Calculated properties

crystal	symmetry	method	remark	formation enthalpy [eV atom⁻¹]	expt.
Cu₂In₂SnSb	P4̄m2	MACE-MPA-0 (machine-learned potential)	-	0.02	-
Sr₂HfMoN₄	C2/m	revPBE	-	-1.04	-
CsCuO	Cmcm	GGA-PBEsol	-	-0.99	-
MgSiN₂	P3m1	GGA-PBE	-	-0.82	-
CoNi3Si4	Pm	r²SCAN	doubtful: it includes the strain energy of another functional's geometry	-0.47	-
PbSrTi₂O₆	Pmm2	SevenNet-0 (machine-learned potential)	-	-2.77	-
Sc₃Ga₂AlN₆	Cm	GGA-PBEsol	-	-1.27	-
Zr₄C₃Si	P6₃/mmc	GGA-PBEsol	-	-0.92	-
ZrTiO₄	Pnc2	SevenNet-0 (machine-learned potential)	-	-3.20	ZrTiO4 (Pbcn): formation enthalpy = -2024.1 kJ/mol, or -3.4964 eV/atom (298 K)
La2ScGaO6	Fm-3m	GGA-PBE	doubtful: it includes the strain energy of another functional's geometry	-2.93	-
TaNbN₂	Imm2	GGA-PBE	-	-1.14	-
CuPt-ordered InGaSb₂	-	GGA-PBEsol	-	-0.09	-
Zn₆SnPbO₂	Fm3̄m	GGA-PBE	-	-0.09	-
Ti₂CrCN₂	P3̄m1	MS2	doubtful: it includes the strain energy of another functional's geometry	-1.17	-
Sr2MgB2Se6	C2/m	GGA-PBEsol	-	-0.93	-
Cu₂NiSn	Amm2	GGA-PBE	doubtful: it includes the strain energy of another functional's geometry	-0.04	Cu2NiSn (alloy, Fm-3m): formation enthalpy = -56.39 kJ/mol (298 K, tin solution drop calorimetry)